Calculated properties

Crystal & Space group & Case & Theory & Remark & Result & observed \\
\hline
Hg₇SeSTe₅ & No. 8 & biaxially strained by -0.75% in the (001) plane & PET-OMAD-S (machine-learned potential) & - & cell volume per atom 32 Å3/atom & - \\
Pb₃Mg₃Sb₂WO₁₄ & No. 150 & - & CHGNet 0.3.0 (machine-learned potential) & - & cell volume per atom 16 Å3/atom & - \\
TiHf₂NbO₈ & No. 35 & - & rSCAN & doubtful: it includes the strain energy of another functional's geometry & formation energy -3.4 eV/atom & - \\
SnBr₂ & - & nanosheet & PET-OMat-S (machine-learned potential) & without LO-TO splitting & ω_max(Γ) 156 cm-1 & - \\
La₃LuO₆ & No. 6 & applied [001]–[010] shear of +5.4% & PBE & - & calculated bandgap energy 3.8 eV & - \\
Sc₃Si₂N₃O₄ & No. 119 & - & PBEsol & - & calculated bandgap energy 1.4 eV & - \\
ordered HfSn₀.₇₅Ge₀.₂₅ & No. 215 & - & MACE-MPA-0 (machine-learned potential) & - & elastic stiffness constant C11 48.34 GPa; elastic stiffness constant C12 65.99 GPa; elastic stiffness constant C44 -23.15 GPa & - \\
InGaSe₃ & No. 194 & - & PBE & doubtful: it includes the strain energy of another functional's geometry & formation energy -0.4 eV/atom & - \\
ordered Ta₀.₅Nb₀.₅RuCo & No. 44 & - & r2SCAN & - & cell volume per atom 14 Å3/atom & - \\
TiWRu₃Ni₃ & No. 25 & biaxially strained by +3% in the (100) plane & PET-OMat-S (machine-learned potential) & - & ΔE vs. the undeformed cell 17.48 meV atom⁻¹; average in-plane normal stress (+ tensile, − compressive) 6.630 GPa & - \\
TaMnB₄ & No. 160 & - & MACE-MPA-0 (machine-learned potential) & - & G_H 187.3 GPa; Young's modulus (Voigt–Reuss–Hill average) 456.5 GPa; elastic stiffness constant C11 517.6 GPa; elastic stiffness constant C12 145.4 GPa; elastic stiffness constant C13 148.9 GPa; elastic stiffness constant C33 514.0 GPa & - \\
SnGe₇Si₄ & No. 8 & biaxially strained by -2.25% in the (010) plane & PBE & - & unit-cell parameter a 14.73 angstrom; length of lattice vector b 4.088 angstrom; cell parameter along the c axis 9.439 angstrom; density 4.494 g/cm^3; average nearest-neighbor distance 2.410 angstrom; shortest Si–X distance (X in the first shell) 2.336 angstrom & - \\
TiPbPBr & - & nanosheet & PBE & - & density of states N(E) averaged over approximately E_F ± 0.2 eV 0.713 states/eV per atom; spin polarization near the Fermi level 28.62 %; maximum local spin moment 0.399 μB & - \\
PdNi₃ & No. 65 & ε_[001] = -1%, uniaxial & PBE & - & calculated bandgap energy 0.0 eV & - \\
GaAs & P63/mmc & - & GFN1-xTB (tight binding) & - & cell volume per atom 20 Å3/atom & GaAs (F-43m): volume = 22.59 Å³/atom (diffraction) \\
bcc Pt & - & - & TPSS & - & calculated bandgap energy 0.0 eV & Pt (Fm-3m): band gap = 0 eV (a metal, no gap) \\
SbAlPAs & No. 25 & - & RPBE & - & density of states N(E) averaged over approximately E_F ± 0.2 eV 0.253 states/eV per atom; Fermi-surface average of v_F 5.654 10⁵ m/s & - \\
YSc2Al2N5 & R-3m & - & PET-MAD-S 1.6 (machine-learned potential) & - & cell volume per atom 11 Å3/atom & - \\
ordered GaSe₀.₅S₀.₅ & - & nanosheet, uniaxially strained by -1% along a shortest lattice vector & revTPSS & doubtful & conduction band minimum below the vacuum level 3.7 eV & - \\
Li₂NaBi & No. 225 & - & SCAN & doubtful; without LO-TO splitting & ω_max(Γ) 359 cm-1 & - \\
TiNb₂N₃ & No. 71 & ε_[001] = +1%, uniaxial & PBE & - & maximum first-shell bond length around niobium 2.236 angstrom; average lateral strain -0.305 % & - \\
KYAlTaO₆ & No. 99 & - & PBE & doubtful & orientationally averaged effective hole mass (harmonic average) 1.892 m_0 & - \\
CuPt-type In₀.₅Ga₀.₅As & - & biaxially strained by +0.5% in the (0001) plane & PBE & - & ΔE vs. the undeformed cell 0.476 meV atom⁻¹; average in-plane normal stress (+ tensile, − compressive) 0.567 GPa & - \\
ordered In₀.₇₅Ga₀.₂₅Se & No. 156 & ε_[112̄0] = -1%, uniaxial & LDA & doubtful: the gap is so narrow that the bands may be inverted & average electron effective mass 0.05 m_0 & - \\